First-principles data

| Compound | Space group | System | Method | Remark | Result | experiment |
|---|---|---|---|---|---|---|
| Cu2PbSiSe2Te2 | C2, no. 5 | - | DFT-PBEsol | doubtful | ⟨ε∞⟩ 16.03; zero-frequency electronic refractive index (directional average) 4.003 | - |
| ScSI | R-3m | on the lattice of YSI | DD-RSH-CAM | - | theoretical band-gap energy 3.5 eV | - |
| KGeO6I | P312, no. 149 | -1.2% [1-100] uniaxial strain | optB88-vdW | - | average volume per atom 15 Å3/atom | - |
| chalcopyrite InCuS2 | - | under biaxial strain of -1% in the (100) plane | WC | - | average volume per atom 21 Å3/atom | unstrained InCuS2 (I-42d): volume = 21.22 Å³/atom (diffraction) |
| Be2STe | I-42d, no. 122 | - | PET-OMat-S (machine-learned potential) | - | polycrystalline shear modulus in the Voigt-Reuss-Hill approximation 49.51 GPa; VRH-averaged elastic modulus E 120.0 GPa; second-order elastic constant C11 118.3 GPa; second-order elastic constant C12 41.78 GPa; second-order elastic constant C13 47.40 GPa; second-order elastic constant C33 115.2 GPa | - |
| Co5IrTa2 | Amm2, no. 38 | - | DFT-r2SCAN | - | average volume per atom 12 Å3/atom | - |
| Ge2As2Te5 | P-3m1, no. 164 | -0.75% [11-20] uniaxial strain | r²SCAN+rVV10 | - | mean strain normal to the load axis 0.216 % | - |
| Hg4SiGe3Te4 | P3m1, no. 156 | under biaxial strain of -0.75% in the (0001) plane | DFT-HSE06 | - | average volume per atom 29 Å3/atom | - |
| Ag2CdSiS4 | Pmn21 | +0.8% biaxial strain in the (010) plane | DFT-PBEsol | - | strain energy 0.686 meV per atom; mean in-plane stress (negative in compression) 0.637 GPa | - |
| Sc2CaTe3 | P-3m1, no. 164 | - | DFT-HSE06 | - | min. optical phonon freq. at Γ (imag. as negative) 82.28 cm⁻¹ | - |
| AlB2-type ZrB2 | - | - | DFT-r2SCAN | - | length of lattice vector a 3.169 angstrom; cell length c 3.549 angstrom; mass density 6.071 g cm⁻³; nearest-neighbor distance averaged over all atoms 2.069 angstrom; average distance from Zr to its 12 nearest neighbors 2.549 angstrom | a = 3.169, c = 3.53 Å (hexagonal), density = 6.17 g/cm³ (ceramic, hot-pressed) |
| Ag2IrY3 | P-3m1, no. 164 | - | PET-OMAD-S (machine-learned potential) | - | polycrystalline shear modulus in the Voigt-Reuss-Hill approximation 34.86 GPa; VRH-averaged elastic modulus E 92.78 GPa; second-order elastic constant C11 140.4 GPa; second-order elastic constant C12 76.01 GPa; second-order elastic constant C13 61.04 GPa; second-order elastic constant C33 146.0 GPa | - |
| Al2NiRu2Ti | Cmmm, no. 65 | fixed TiRu2RhAl2 cell | DFT-PBEsol | - | density of electronic states g(E) within roughly 0.2 eV on either side of the Fermi level 0.259 states/eV per atom | - |
| GaMn2Ti | Fm-3m, no. 225 | - | DFT-PBEsol | doubtful | min. optical phonon freq. at Γ (imag. as negative) 215.3 cm⁻¹ | - |
| Ti4PAsBiSb | P2/m, no. 10 | - | r²SCAN+SOC | doubtful: it includes the strain energy of another functional's geometry | ΔEf -0.8 eV/atom | - |
| CuAuTiHf | P4mm, no. 99 | - | PET-OMat-S (machine-learned potential) | - | ΔEf -0.4 eV/atom | - |
| Mo3WO12 | Cm | -1.2% biaxial strain in the (001) plane | DFT-r2SCAN | - | maximum first-shell bond length around molybdenum 1.802 angstrom; strain perpendicular to the (001) plane 1.840 % | - |
| InAlGa2PSb3 | Cm | - | DFT-HSE06 | - | ΔEf -0.3 eV/atom | - |
| wurtzite InN | - | - | r²SCAN+D3(BJ) | - | average volume per atom 16 Å3/atom | volume = 15.39 Å³/atom (diffraction) |
| ZrYAs2 | R-3m, no. 166 | - | LDA (VWN) | - | density of electronic states g(E) within roughly 0.2 eV on either side of the Fermi level 0.443 states/eV per atom; mean Fermi speed 5.600 10⁵ m/s | - |
| PdPtTi2Si2 | Pmn21, no. 31 | - | DFT-HSE06 | - | theoretical band-gap energy 0.0 eV | - |
| Bi2FeBa3O9 | P-3m1, no. 164 | - | DFT-HSE06 | - | theoretical band-gap energy 0.0 eV | - |
| CrNa3H6 | R-3, no. 148 | - | DFT-PBEsol | - | maximum local spin moment 2.192 μB | - |
| PdB | P-3m1, no. 164 | - | DFT-PBEsol | - | second-order elastic constant C33 392.1 GPa; second-order elastic constant C44 69.97 GPa; VRH Poisson's ratio 0.336; polycrystalline longitudinal elastic wave velocity vl 5.771 km s⁻¹; shear sound speed (polycrystalline) 2.868 km s⁻¹; Debye temperature from elastic constants 433.1 K | - |